With PET-MAD-S 1.6 (machine-learned potential), we obtain for cubic rhenium trioxide a cell volume per atom of 13.1 Å3/atom. As measured, it has a volume of 13.02 Å³/atom (diffraction).